Simulation summary

melilite-type Ba2CuGe2O7 | DFT (PBEsol) | largest spin moment on one atom 0.607 μB
Ge1 Pd1 Se4 (P-1) | rVV10 | density of states within about 0.4 eV of the Fermi level 0.396 states/eV per atom
ordered PbSnSTe0.75Se0.25 (Cm) | r2SCAN meta-GGA | electron effective mass 0.17 electron masses
LaPt2B2C (lanthanum platinum borocarbide) (I4/mmm), (100) face, thickness t = 5.8 Å | r2SCAN meta-GGA | surface energy 1.85 J/m²
Fe1 Ta1 Zr2, (110)-cut slab, with a thickness of about 9 Å | HSEsol | density of states within about 0.2 eV of the Fermi level 0.530 states/eV per atom | spin polarisation near the Fermi level -14.93 %
O1 Ti6 (Cmmm) | PET-MAD-S 1.6 (machine-learned potential) | volume 15.1 Å³ per atom; vs experiment: O1 Ti6 (P-31m): volume 15.43 Å³/atom (diffraction)
ordered Ge1.5SnSi0.5N4 (Pm), substitutional Bi on the Sn site (BiSn) (site 1 of 2), site fraction 1/4 | PET-OMat-S (machine-learned potential) | substitution energy 3.07 eV
BiF3 (bismuth trifluoride) (Cmcm), (001) face, thickness t = 10.9 Å | r2SCAN+D4+SOC (remark: doubtful: it includes the strain energy of another functional's geometry) | surface energy 0.47 J/m²
(11-20) Ni2 Pd1 Pt1 surface (R-3m), thickness t = 5.3 Å | r2SCAN meta-GGA | surface energy 2.04 J/m²
(010) Cu1 Hg1 I1 S1 surface (Pna21), thickness t = 8.3 Å | r2SCAN+SOC (remark: doubtful: it includes the strain energy of another functional's geometry) | surface energy 0.26 J/m²
(001) N1 V3 Zn2 surface (P4132), thickness t = 4.9 Å | DFT (PBEsol) | surface energy 2.93 J/m²
Pt1 Se2 Te2 Zr1 (P3m1), substitutional Cl on the Se site (ClSe) (next to 3 Zr), site fraction 1/8 | r2SCAN+D3(BJ) | density of states within about 0.4 eV of the Fermi level 0.265 states/eV per atom